Calculated properties

According to r²SCAN, Ca2Hf7O16 (R-3, No. 148) has a bulk modulus of 195 GPa. At the r2SCAN+rVV10 level, ZrOSe (R-3m) shows a bulk modulus of 52 GPa. At the r2SCAN+U level, calcite-type NiCO3 shows a bulk modulus of 146 GPa. In the lab, it shows a bulk modulus of 131 GPa (calcite structure, powder, 300 K, high-pressure energy-dispersive XRD). According to r²SCAN, La3GdRuI5 (P1) has a bulk modulus of 17 GPa. At the r²SCAN level, SrIn2 (P63/mmc, No. 194) shows a bulk modulus of 39 GPa. At the r2SCAN+U level, NaCu2ScF8 (I422, No. 97) shows a bulk modulus of 85 GPa. According to r²SCAN, Fe2CoAl5 (P4/mmm, No. 123) has a bulk modulus of 165 GPa. According to r2SCAN+rVV10, MgAgAs (Pnma, No. 62) has a bulk modulus of 78 GPa. At the r²SCAN level, NaSrOsTcO6 (R3) shows a bulk modulus of 185 GPa. According to r²SCAN, Mn4IrPt2Ga (I-4m2, No. 119) has a bulk modulus of 157 GPa. At the r²SCAN level, Cr3SiP2 (Pnma, No. 62) shows a bulk modulus of 98 GPa. At the r²SCAN level, CrNb5O4 (P4/mmm, No. 123) shows a bulk modulus of 233 GPa. According to r²SCAN, Cs(O2)2Cl (I4/mmm) has a bulk modulus of 8 GPa. Measurements on Cs(O2)2Cl (Pnma) find a bulk modulus of 15 GPa. At the r²SCAN level, Gd3Ga5O12 (P-3m1, No. 164) shows a bulk modulus of 181 GPa. In experiments on Gd3Ga5O12 (garnet, Ia-3d), the bulk modulus is 173.02 GPa (single crystal, 293 K, Hill average of single-crystal constants, adiabatic, ultrasonic pulse). According to r²SCAN, YMnCoSi2 (P4/nmm, No. 129) has a bulk modulus of 119 GPa. At the r²SCAN level, Mg3B6C8 (P21/c, No. 14) shows a bulk modulus of 154 GPa. According to r²SCAN, BaFeZnP2 (P4/nmm) has a bulk modulus of 63 GPa. At the r²SCAN level, Ag4CdFe2SnO8 (C2/m, No. 12) shows a bulk modulus of 131 GPa. At the r²SCAN level, VCrAl (P3m1, No. 156) shows a bulk modulus of 110 GPa. At the GGA-PBEsol level, SrFeAlTiN2 (P21/m, No. 11) shows a bulk modulus of 124 GPa. According to r²SCAN, T2-MgAl2C2 (P-3m1, No. 164) has a bulk modulus of 144 GPa. According to r2SCAN+rVV10, Cu3HgS8 (R-3, No. 148) has a bulk modulus of 84 GPa. At the r2SCAN+U level, Mg11V5O16 (R-3m, No. 166) shows a bulk modulus of 172 GPa. At the r²SCAN level, Co18Ni8Sn (Im-3m, No. 229) shows a bulk modulus of 187 GPa. According to r²SCAN, Ti2MnC2H (P4/nmm) has a bulk modulus of 191 GPa. According to r²SCAN, Al2S3 (R-3c, No. 167) has a bulk modulus of 106 GPa. According to r²SCAN, Si3As4 (P-43m) has a bulk modulus of 66 GPa. According to r²SCAN, MoMnC (P21/c, No. 14) has a bulk modulus of 208 GPa. According to r2SCAN+U, ScMoO3 (R-3, No. 148) has a bulk modulus of 194 GPa. At the r²SCAN level, Mn2FeOs (P4/mmm, No. 123) shows a bulk modulus of 155 GPa. At the r²SCAN level, Ba4Ca3MgSi4 (Pm, No. 6) shows a bulk modulus of 33 GPa. At the r2SCAN+rVV10 level, SrHgSn (P63mc, No. 186) shows a bulk modulus of 44 GPa.